Calculated properties

GeSiN2O (space group No. 8), [010] axis strained uniaxially by +1.5% / DFT (PBE) / electron effective mass: 0.45 m₀
Na2HCl (space group No. 166) / DFT (PBEsol) / lowest optical phonon frequency at Γ (imaginary shown as negative): 128.5 cm⁻¹ / ⟨ε_∞⟩: 2.859 / direction-averaged n(0): 1.691 / optical birefringence (extraordinary minus ordinary): -0.036
Hf5Ge3 (space group No. 193), -1.5% equibiaxial strain in (10-10) / r2SCAN meta-GGA / unit-cell parameter c: 5.439 Å / density: 12.47 g/cm^3 / nearest-neighbor distance averaged over all atoms: 2.704 Å / shortest Hf–neighbor distance in the first coordination shell: 2.688 Å / longest Hf–neighbour distance in the first coordination sphere: 3.525 Å / strain component in the direction normal to (10-10): 0.970 % [measured: unstrained Hf5Ge3 (P63/mcm): c = 5.542 Å (polycrystal, powder X-ray diffraction)]
SrSnS2 (space group No. 14) / DFT-LDA / volume per atom: 24.6 A^3/atom
HfTiGe2Si2 (space group No. 5), [001] axis strained uniaxially by -0.8% / DFT (PBE) / volume per atom: 16.1 A^3/atom
LaNbO4 (space group No. 115) / DFT (PBE) / volume per atom: 12.8 A^3/atom [measured: LaNbO4 (C2/c): volume = 13.85 Å³/atom (diffraction)]
Pb2SnTiO6 (space group No. 25) / DFT (PBE) / theoretical E_g (direct): 2.197 eV
AlB5N4P2 (space group No. 156) / PBE+D3(BJ) / cell parameter a: 2.682 Å / unit-cell parameter c: 21.00 Å / density: 2.525 g/cm^3 / nearest-neighbor distance averaged over all atoms: 1.654 Å
RbBiSe2 (space group R-3m) / MACE-MPA-0 (machine-learned potential) / G_H: 17.39 GPa / Young's modulus (Voigt–Reuss–Hill average): 43.78 GPa / second-order elastic constant C11: 55.42 GPa / second-order elastic constant C12: 16.64 GPa / second-order elastic constant C13: 18.66 GPa / second-order elastic constant C33: 52.96 GPa
CoBC (space group P-6m2) / DFT (PBEsol) / density of electronic states g(E) within roughly 0.2 eV on either side of the Fermi level: 1.043 states/eV per atom / average v_F: 1.883 10⁵ m/s / degree of spin polarisation around E_F: -86.49 % / maximum local spin moment: 1.546 μB
Y2GaAlO6 (space group No. 146), at the lattice parameters of Sc2GaAlO6 / HSE06 hybrid DFT / theoretical band gap E_g: 6.34 eV
Cs2CuAlCl6 (space group P-3m1) / DFT (PBEsol) / cell parameter a: 7.106 Å / unit-cell parameter c: 5.973 Å / density: 3.617 g/cm^3 / nearest-neighbor distance averaged over all atoms: 2.600 Å
CuZn2GaSe4 (space group No. 160), +2% (0001) biaxial strain, out-of-plane dimension fixed / DFT-LDA / density of electronic states g(E) within roughly 0.2 eV on either side of the Fermi level: 0.216 states/eV per atom / strain energy: 8.729 meV per atom / mean in-plane stress (negative in compression): 3.011 GPa
CaBaZr2O6 (space group No. 99) / SevenNet-l3i5 (machine-learned potential) / energy difference ΔE with respect to the P4/mmm phase: -11.26 meV per atom
ScNi6Al6 (space group No. 71) / DFT (PBE) / enthalpy of formation: -0.60 eV/atom
InAlN2 (space group P-6m2) / PET-OMat-S (machine-learned potential) / volume per atom: 12.9 A^3/atom
TlGaTeSe (space group No. 40) / DFT (PBE) (remark: doubtful: the gap is so narrow that the bands may be inverted) / hole effective mass (harmonic mean over directions): 0.409 m₀
Cd2SeSO8 (space group No. 38) / GLLB-SC / hole effective mass (harmonic mean over directions): 2.186 m₀
WMoSe4 (space group P-3m1), at 3 GPa / HSE06@PBE / theoretical E_g (direct): 1.990 eV [measured: WMoSe4 (alloy, P63/mmc) at ambient pressure: smallest direct gap = 1.56 eV (optical absorption at room temperature)]
ScPb2NbO6 (space group No. 123) / r2SCAN meta-GGA (remark: doubtful) / electron effective mass: 0.47 m₀
C15 ScAl2 (space group No. 227) / DFT-LDA / density of electronic states g(E) within roughly 0.2 eV on either side of the Fermi level: 0.635 states/eV per atom
WOS (space group P-6m2) / rev-vdW-DF2 / volume per atom: 14.6 A^3/atom
Al4P3As (space group No. 38), at the lattice parameters of Ga4P3As / r2SCAN meta-GGA / electron effective mass: 0.30 m₀
fluorite-type Al2Cu, under 10 GPa pressure / EAM (force field) / volume per atom: 15.5 A^3/atom [measured: Al2Cu (I4/mcm) at ambient pressure: volume = 14.96 Å³/atom (diffraction)]
Ag2Cu2PF (space group P4mm), at 20 GPa / DFT (PBEsol) / density of electronic states g(E) within roughly 0.2 eV on either side of the Fermi level: 0.255 states/eV per atom
AlB5N6 (space group No. 8), +0.8% equibiaxial strain in (001) / DFT-LDA / cell parameter a: 13.92 Å / cell length b: 2.636 Å / unit-cell parameter c: 4.290 Å / density: 3.484 g/cm^3 / nearest-neighbor distance averaged over all atoms: 1.572 Å / shortest B–neighbor distance in the first coordination shell: 1.495 Å
Cd2MgSSe2 (space group No. 119) / r2SCAN meta-GGA / theoretical band gap E_g: 1.85 eV
NbMoN2 (space group No. 164), -1% equibiaxial strain in (0001) / DFT (PBE) / density of electronic states g(E) within roughly 0.2 eV on either side of the Fermi level: 0.391 states/eV per atom / average v_F: 6.058 10⁵ m/s
fluorite CeO2, +4.5% shear, axes [110] and [001] / DFT (PBEsol) / theoretical band gap E_g: 1.90 eV [measured: unstrained CeO2 (Fm-3m): band gap = 3.2 eV (bulk)]
CoAg (space group No. 166), under 6 GPa pressure / DFT (PBE) / volume per atom: 14.0 A^3/atom
ScAlO3 (space group No. 140), under 16 GPa pressure / DFT (PBEsol) (remark: doubtful) / hole effective mass (harmonic mean over directions): 1.104 m₀
HgZnSeTe (space group R3m), +2.4% biaxial strain in the (0001) plane, other dimensions held / PET-OMAD-S+D3(BJ) (machine-learned potential) / lowest optical phonon frequency at Γ (imaginary shown as negative): 28.12 cm⁻¹